With HSE06 hybrid DFT, we obtain for Li4TeCl2 (space group Fddd) a calculated band gap of 4.5 eV.

With GW (G0W0 from r2SCAN), we obtain for BaLi2GeSe4 (space group I-42m) (start: r²SCAN) a calculated band gap of 3.0 eV. As measured, BaLi2GeSe4 (I-42m) has a band gap of 2.4 eV (powder).

With r2SCAN meta-GGA, we obtain for PaY2PO4 (space group R-3m) a calculated band gap of 0.5 eV.

With r2SCAN+rVV10, we obtain for Ba2SiSe4 (space group Pnma) a calculated band gap of 2.6 eV.